{"compound": "MgCdZn6S8", "space_group": "P-42m", "method": "r²SCAN", "unit-cell parameter a [Å]": 5.486, "length of lattice vector c [Å]": 10.96}
{"compound": "Y5Zr3N8", "space_group": "R-3m", "method": "r²SCAN", "unit-cell parameter a [Å]": 6.718, "length of lattice vector c [Å]": 16.55}
{"compound": "ScPdNi4", "space_group": "F-43m", "system": "Zr substituting for Sc, 1 in 4", "method": "r²SCAN", "unit-cell parameter a [Å]": 6.711, "avg. dopant–NN distance (16 neighbors) [Å]": 2.814, "lattice volume change on a per-atom basis [%]": 0.242}
{"compound": "W2Co3Pt4", "space_group": "C2/m", "method": "PBEsol", "unit-cell parameter a [Å]": 8.596, "b [Å]": 3.771, "length of lattice vector c [Å]": 7.962, "ρ [g/cm3]": 18.10, "avg. NN distance rNN [Å]": 2.568, "β (conventional cell) [degrees]": 109.6}
{"compound": "Zr3In2Al", "space_group": "P4/mmm", "system": "substitutional tin on the aluminum site (Sn_Al), 1 in every 4 substituted", "method": "r²SCAN", "unit-cell parameter a [Å]": 3.112, "length of lattice vector c [Å]": 13.17, "avg. dopant–NN distance (12 neighbors) [Å]": 3.052, "lattice volume change on a per-atom basis [%]": 1.060}
{"compound": "LaYZnAl", "space_group": "F-43m", "method": "r²SCAN", "unit-cell parameter a [Å]": 7.398}
{"compound": "Sr2PbO4-type cadmium stannate", "method": "HSE06", "unit-cell parameter a [Å]": 5.568, "b [Å]": 9.969, "length of lattice vector c [Å]": 3.194, "ρ [g/cm3]": 7.633, "avg. NN distance rNN [Å]": 2.122, "minimum atomic pair distance r_min [Å]": 2.047, "experimental value": "a = 5.546, b = 9.888, c = 3.193 Å (diffraction, on the paper's own axes)"}
{"compound": "TiNb2C", "space_group": "P63/mmc", "method": "r²SCAN", "unit-cell parameter a [Å]": 3.087, "length of lattice vector c [Å]": 14.66, "ρ [g/cm3]": 6.745, "avg. NN distance rNN [Å]": 2.389, "minimum atomic pair distance r_min [Å]": 2.192}
{"compound": "A15 trichromium silicide", "system": "substitutional iron on the silicon site (Fe_Si), 25% Fe substitution", "method": "r²SCAN", "unit-cell parameter a [Å]": 4.489, "avg. dopant–NN distance (12 neighbors) [Å]": 2.517, "lattice volume change on a per-atom basis [%]": 0.598}
{"compound": "BaIr2Sn2", "space_group": "Fddd", "method": "r²SCAN", "unit-cell parameter a [Å]": 6.485, "b [Å]": 11.54, "length of lattice vector c [Å]": 13.58, "ρ [g/cm3]": 9.931, "avg. NN distance rNN [Å]": 2.795, "minimum atomic pair distance r_min [Å]": 2.601}
{"compound": "Ge2Si5C5Sn2", "space_group": "R3m", "system": "substitutional aluminum on the germanium site (Al_Ge) (site 2 of 2), 1 in every 6 substituted", "method": "r²SCAN", "unit-cell parameter a [Å]": 3.407, "length of lattice vector c [Å]": 61.24, "avg. dopant–NN distance (4 neighbors) [Å]": 2.320, "lattice volume change on a per-atom basis [%]": -0.035}
{"compound": "PuOsB2", "space_group": "Pnma", "system": "W substituting for Pu, 1 in 8", "method": "PBEsol", "unit-cell parameter a [Å]": 5.647, "b [Å]": 5.286, "length of lattice vector c [Å]": 6.343, "avg. dopant–NN distance (13 neighbors) [Å]": 2.736, "lattice volume change on a per-atom basis [%]": -1.559}